compound; symmetry; experiment; theory; lattice constant a [Å]; lattice constant b [Å]; lattice constant c [Å]
paraelectric SbSI; Pnma; a = 8.533, b = 4.104, c = 10.142 Å (powder, 300 K, synchrotron XRD, on the paper's own axes); r2SCAN+D3(BJ); 8.641; 4.081; 10.25